## Ga₄B₃P₇ (Cm)
PBEsol+D3(BJ) results
calculated band gap: 0.6 eV

## Ge3Si5 (P3m1), -3% biaxial strain in the (0001) plane
HSE06 hybrid DFT results
calculated band gap: 0.7 eV

## ordered Ga₀.₅Al₀.₅Sb (Cm), biaxially strained by -1% in the (001) plane
r2SCAN+rVV10 results
calculated band gap: 0.0 eV

## KTlI₂ (P4/mmm)
HSE06@PBE results
calculated band gap: 3.3 eV

## La₄ZrSi₂O₁₂ (R3̄), biaxially strained by -0.8% in the (0001) plane
r2SCAN meta-GGA results
calculated band gap: 4.4 eV

## VWN₂ (Pmm2), biaxially strained by +0.8% in the (001) plane
WC results
calculated band gap: 0.0 eV

## Pb₂InNbO₆ (Amm2), biaxially strained by +1% in the (100) plane
HSE06 hybrid DFT results
calculated band gap: 3.9 eV

## MgZn₅O₆ (Cm), under uniaxial strain of -2.4% in the [100] direction
PBE+D3 results
calculated band gap: 1.2 eV

## Sr2TiZrO6 (P4/mmm), at 6 GPa
LAK results
calculated band gap: 2.6 eV

## ordered Hf₀.₇₅Zr₀.₂₅O₂ (Amm2), +1.5% biaxial strain parallel to (001), zero out-of-plane strain
DFT (PBE) results
calculated band gap: 4.2 eV

## 3R-WS₂ (R3m), biaxially strained by -1% in the (101̄0) plane
SCAN results
calculated band gap: 1.0 eV
experiment: unstrained WS2 (3R, R3m): optical gap = 2.07 eV

## zinc-blende GaAs (F-43m)
PBE0 results
calculated band gap: 1.5 eV
experiment: band gap = 1.42 eV (300 K, bulk)

## Sr2InTaO6 (C2/m)
r2SCAN meta-GGA results
calculated band gap: 4.6 eV
experiment: Sr2InTaO6 (P21/c): band gap = 3.84 eV (powder, diffuse reflectance)

## BaSrTi₂O₆ (P4/mmm), under uniaxial strain of -1% in the [001] direction
PBE0 results
calculated band gap: 4.0 eV
experiment: Ba0.5Sr0.5TiO3 (alloy, Pm-3m): optical gap = 3.2 eV (film, spin-coated at 8000 rpm on Si, annealed at 850 C, Tauc plot from reflectance)

## SiSn (Imm2), +2.4% biaxial strain in the (001) plane, other dimensions held
mBJ results
calculated band gap: 0.2 eV

## PdP₆H₁₂O₄ (C2/m)
DFT (PBEsol) results
calculated band gap: 0.0 eV

## LaYV2O6 (P4/mmm)
r2SCAN meta-GGA results
remark: not the ground state
calculated band gap: 0.0 eV

## ScLuO₃ (P3m1), in the AlLuO₃ lattice
DFT (PBE) results
calculated band gap: 4.4 eV

## AuAlO₂ (P3m1)
DFT-LDA results
calculated band gap: 0.0 eV

## PbZnO₂ (P4/nmm), biaxially strained by +1% in the (001) plane
PBE0 results
calculated band gap: 2.4 eV

## AuAg (R-3m)
r2SCAN meta-GGA results
calculated band gap: 0.0 eV

## MgZn₂O₃ (R3)
HSE06@PBE results
calculated band gap: 3.3 eV
experiment: MgZn2O3 (alloy, P63mc): band gap = 3.99 eV (film, optical transmission)

## BaCaTi₂O₆ (Fm3̄m), +3% biaxial strain parallel to (110), zero out-of-plane strain
DFT (PBEsol) results
calculated band gap: 1.6 eV

## zinc-blende BP (F-43m)
rSCAN results
calculated band gap: 1.4 eV
experiment: band gap = 2.1 eV (zincblende, 300 K)

## LaScAlBiO₆ (Pm), in the LaScTiBiO₆ lattice
DFT-LDA results
calculated band gap: 1.8 eV

## Ga₂GeSiO₇ (Cm), in the In₂GeSiO₇ lattice
HSE03 results
calculated band gap: 3.1 eV

## Ba3HfTi2O9 (Pmm2)
PBE0 results
calculated band gap: 4.3 eV

## ordered SnS₀.₅Se₀.₅ (Pmn2₁), biaxially strained by +2% in the (010) plane
HSEsol results
calculated band gap: 1.3 eV

## Ti3AlN (Pm-3m), at 1.5 GPa
PBE0 results
calculated band gap: 0.0 eV

## HfZr2MoN4 (C2/m)
DFT (PBEsol) results
calculated band gap: 0.0 eV

## CsSrCl₃ (P1), +0.75% shear, axes [100] and [010]
DFT (PBE) results
calculated band gap: 5.0 eV

## WNbCN (I4̄m2), in the WCrCN lattice
AM05 results
calculated band gap: 0.0 eV